Q: What does r2SCAN+rVV10 give for I4/mmm TiAl3(101) on R-3m Ge4As2Te7(0001) (remark: this method failed a lab check: work of separation)?
A: The work of separation (WoS) is 1.36 J/m^2.

Q: What does r2SCAN+rVV10 with HSE06 band edges give for I-42d CuInS2(110) on F-43m SiC(110)?
A: The VBO (film relative to the substrate) is 0.940 eV and the CBO (film relative to the substrate) is -0.0951 eV.

Q: What does r2SCAN+rVV10 with HSE06 band edges give for rhombohedral MnTiO₃(0001) covered by rhombohedral MgTiO₃(0001)?
A: The VBO (film relative to the substrate) is -1.79 eV and the CBO (film relative to the substrate) is 0.123 eV.

Task: estimate the r2SCAN+rVV10 with HSE06 band edges result for cubic Bi₄Si₃O₁₂(110) covered by tetragonal GeO₂(100).
Answer: VBO (film relative to the substrate) -1.06 eV and CBO (film relative to the substrate) -2.15 eV

Task: estimate the r2SCAN+rVV10 result for cubic Ag(111)/tetragonal ZnSnSb₂(110), coincidence cell 3.
Answer: shortest film–substrate distance 2.62 angstrom and dipole potential step across the interface 0.102 eV

Q: What does r2SCAN+rVV10 give for cubic Rb₂O(110)/cubic RbF(100), coincidence cell 2?
A: The work of separation (WoS) is 0.326 J/m^2, the shortest film–substrate distance is 2.79 angstrom and the dipole potential step across the interface is 0.257 eV.

Q: What does r2SCAN+rVV10 give for 1L-CF/1L-HfS₃?
A: The interlayer binding energy per unit area is 14.6 meV/Å^2, the vdW gap width is 3.04 angstrom and the interlayer dipole step is -0.0610 eV.

Q: What does DD-r2SCANH with spin-orbit coupling give for tetragonal CuAl₃P₂Se₂ (P-4m2, No. 115)?
A: The offset of the lowest direct gap above the band gap computed with DD-r²SCANH is 0.00 eV.

Q: What does r²SCAN give for Ir₃Sn on top of amorphous HfO₂ (remark: a learned potential made the glass; this method failed a lab check: effective work function on HfO₂)?
A: The effective work function is 4.49 eV.

Q: What does r2SCAN+rVV10 give for WS2 on HfNI?
A: The interlayer binding energy per unit area is 16.8 meV/Å^2, the vdW gap width is 3.60 angstrom and the interlayer dipole step is 0.0836 eV.

Measurements on SeO2 (P42/mbc) find a volume of 14.75 Å³/atom (286 K, diffraction).
Task: estimate the r2SCAN+rVV10 result for alpha-SeO₂.
Answer: mean atomic volume 14.5 Å^3/atom

Task: estimate the r2SCAN+rVV10 with HSE06 band edges result for I41/amd ZrSiO4(110) on Fm-3m MgO(100).
Answer: VBO (film relative to the substrate) -1.74 eV and CBO (film relative to the substrate) -1.94 eV

Q: What does r2SCAN+rVV10 give for R-3m Bi(0001) on Fd-3m MgAl2O4(111) (remark: this method failed a lab check: work of separation)?
A: The work of separation (WoS) is 1.31 J/m^2.

Task: estimate the r2SCAN with HSE06 band edges result for W₃Mn on top of amorphous HfSiO₄ (remark: a learned potential made the glass; doubtful).
Answer: p-type Schottky barrier height 4.54 eV

Task: estimate the r2SCAN+rVV10 result for cubic ZrMo₂(111)/trigonal Nd₂O₂S(0001) (remark: this method failed a lab check: work of separation).
Answer: work of separation (WoS) 1.86 J/m^2

Task: estimate the r2SCAN+rVV10 with HSE06 band edges result for P2/c MgWO4(010) on P-4m2 HgCdTe2(100) [zincblende (110)], fit 2.
Answer: VBO (film relative to the substrate) -2.53 eV and CBO (film relative to the substrate) 1.85 eV

Task: estimate the r2SCAN+rVV10 result for Tl(0001) in contact with MgTiO₃(10−14) (ilmenite type).
Answer: interfacial spacing d 2.23 angstrom

Q: What does r2SCAN+rVV10 give for tetragonal Ni₃P(100)/tetragonal AlInP₂(100) [zincblende (110)]?
A: The shortest film–substrate distance is 2.14 angstrom and the dipole potential step across the interface is -0.160 eV.

Task: estimate the HSE06 with r2SCAN's spin-orbit shift result for 1L-YOI/1L-MoTe₂.
Answer: theoretical bandgap of the bottom layer 1.37 eV and theoretical bandgap of the top layer 4.44 eV

Q: What does r2SCAN+rVV10 with HSE06 band edges give for hexagonal Re(0001) on top of cubic CdS(111)A (remark: this method failed a lab check: a barrier's change between two metals on one substrate)?
A: The n-type Schottky barrier height is 0.821 eV and the p-type Schottky barrier height is 1.29 eV.

Task: estimate the r2SCAN+rVV10 result for cubic Ag(111)/cubic K₂Te(111) (remark: this method failed a lab check: work of separation).
Answer: work of separation (WoS) 0.457 J/m^2

Q: What does r2SCAN+rVV10 give for P42/mnm MnF2(100) on C2/c Nb2O5(001)?
A: The work of separation (WoS) is 0.592 J/m^2, the shortest film–substrate distance is 2.03 angstrom and the dipole potential step across the interface is -0.321 eV.

Task: estimate the r²SCAN result for hexagonal Hf₅Sn₄ (P6₃/mcm, No. 193).
Answer: bulk elastic modulus 119 GPa

Task: estimate the r2SCAN+rVV10 result for Pm-3m Ca3BiN(110) on R-3c Al2O3(01-12), fit 2.
Answer: work of separation (WoS) 1.57 J/m^2, shortest film–substrate distance 1.74 angstrom and dipole potential step across the interface -1.75 eV